First-principles data

Formula & Space group & Case & Functional & Remark & Result & measured \\
\hline
CsVBr$_3$ & P6$_3$/mmc, no. 194 & - & DFT (r2SCAN) & not the ground state; without LO-TO splitting & maximum zone-center phonon frequency (no LO-TO splitting) 272 cm⁻¹ & - \\
double perovskite WCoBa₂O₆ & - & biaxially strained by -1.5% in the (001) plane & r2SCAN+rVV10 & - & maximum spin magnetic moment on a single atom 2.678 μ_B & WCoBa2O6 (Fm-3m): ordered moment = 2 μB (for Co, at 2 K, by neutron diffraction, on a powder) \\